Ba2InNiO5 (space group Fmmm) was studied in PBE+U, where its volume equals 16.0 Å³ per atom.
Sr2TiN2Br2 (space group I4/mmm) (under 15 GPa pressure) was studied in PBEsol, where its volume equals 16.3 Å³ per atom.
NbCu (space group P-6m2) was studied in MACE-MPA-0 (machine-learned potential), where its volume equals 15.8 Å³ per atom.
Ni2PdSn (space group Fm-3m) was studied in PET-OMat-S (machine-learned potential), where its volume equals 14.1 Å³ per atom.
Within PET-OMat-S (machine-learned potential), In3NAs2 (space group Imm2) is found to have a volume of 24.3 Å³ per atom.
Within PET-OMat-S (machine-learned potential), manganese telluride (space group P6_3/mmc) (under 6 GPa pressure) (remark: doubtful: it relaxed to a cell whose proportions differ from the given one's by over 8%) is found to have a volume of 20.6 Å³ per atom. Experiment gives MnTe (Fm-3m) at ambient pressure a volume of 26.73 Å³/atom (diffraction).
Within PET-OMat-S (machine-learned potential), IrCoAl2 (space group I4/mmm) is found to have a volume of 12.8 Å³ per atom.
Within rigid-ion Morse (force field), Mg4Zn3O7 (space group R-3m) is found to have a volume of 9.3 Å³ per atom.
Pb5C4Ge (space group R3m) was studied in LDA, where its volume equals 19.2 Å³ per atom.
calcium chloride (space group Fm-3m) ((001)-plane biaxial strain: +3%) was studied in AM05, where its volume equals 26.1 Å³ per atom. As measured, unstrained CaCl2 (Pnnm) has a volume of 28.09 Å³/atom (diffraction).
Within PBEsol, LiLu4AlS8 (space group F-43m) is found to have a volume of 22.1 Å³ per atom.
Within vdW-DF-cx, 1T-platinum diselenide (space group P-3m1) ((0001)-plane biaxial strain: +2%) is found to have a volume of 20.9 Å³ per atom. When unstrained PtSe2 (P-3m1) is measured, the volume is 20.18 Å³/atom (diffraction).